Computed values

Formula & Space group & System & Method & Remark & Result & lab value \\
\hline
HgCd3S3Se & P3m1 & - & optB88-vdW & doubtful: the gap is so narrow that the bands may be inverted & hole mass (harmonic mean over directions) 0.117 m_e & - \\
Cd$_{4}$ZnSeS$_{4}$ & #8 & uniaxial strain ∥ [010]: +2.4% & BLYP & - & energy relative to the unstrained cell 2.340 meV/atom; uniaxial stress, positive in tension 1.169 GPa & - \\
AgGaSSe & #156 & - & PBE+D3(BJ) & - & formation energy -0.1 eV/atom & - \\
WSe$_{3}$ & #113 & - & GGA-PBE & - & density 4.009 g/cm³; mean distance to the nearest neighbour 2.311 Å; lattice constant a 13.23 Å; lattice constant c 3.979 Å; mean distance from the Se site to its first shell of neighbours 2.862 Å & - \\
GeSi$_{2}$ & #8 & external pressure of 2 GPa & GFN1-xTB (tight binding) & - & computed smallest direct gap 0.429 eV & - \\
InSb & Pmmn & -2.25% uniaxial strain along [100] & PBEsol+D3 & doubtful & mean Fermi velocity 10.21 10⁵ m/s & - \\
AuAgBrI & #156 & - & PBE+D3 & - & formation energy -0.3 eV/atom & - \\
LiAgCl2 & P4/mmm & - & HSE & - & computed band gap 2.9 eV & - \\
beta-SnTe & - & - & GGA-PBEsol & - & volume 31 Å³/atom & volume 31.55 Å³/atom (diffraction) \\
2H β-GaSe & - & (0001)-plane biaxial strain: -2.25%, cell clamped out of plane & PBE+D3(BJ) & - & lowest optical phonon at the zone centre (negative if imaginary) 21.02 cm⁻¹ & - \\
TaP & #109 & sheared by +3.38% between the [100] and [001] axes & GGA-PBE & - & computed band gap 0.0 eV & unstrained TaP (I41md): band gap 0 eV (metallic, no gap) \\
GaInN$_{2}$ & #156 & - & PET-OMAD-S (machine-learned potential) & - & formation energy -0.2 eV/atom & - \\